Computed values

We ran r²SCAN+D4 on Lu$_{2}$O$_{2}$Te (space group P$\bar{3}$m1) (-1% biaxial strain in the (10-10) plane) and found that its volume is 17.5 Å^3/atom.

We ran DFT-PBEsol on AuBaSn$_{3}$ (space group I4mm) and found that its volume is 27.8 Å^3/atom. Experimentally, it has a volume of 27.75 Å³/atom (293 K, diffraction).

When AlInSb$_{2}$ (space group R3m) is calculated with SevenNet-0 (machine-learned potential), the volume is 33.3 Å^3/atom.

When BBi$_{5}$Ga$_{3}$In (space group R3m) is calculated with BLYP, the volume is 35.0 Å^3/atom.

We ran r²SCAN+D3(BJ) on AgAsSr$_{4}$ (space group P2/m) and found that its volume is 41.9 Å^3/atom.

We ran OFR2 on PdY (space group Cmcm) (+2.4% uniaxial strain along [010]) and found that its volume is 21.9 Å^3/atom.

When HgHfF6 (space group R-3) is calculated with MACE-MPA-0+D3(BJ) (machine-learned potential) (remark: doubtful: it relaxed to a cell whose proportions differ from the given one's by over 8%), the volume is 16.8 Å^3/atom.

When Se$_{2}$SnSr (space group R$\bar{3}$m) is calculated with DFT-r2SCAN, the volume is 29.6 Å^3/atom.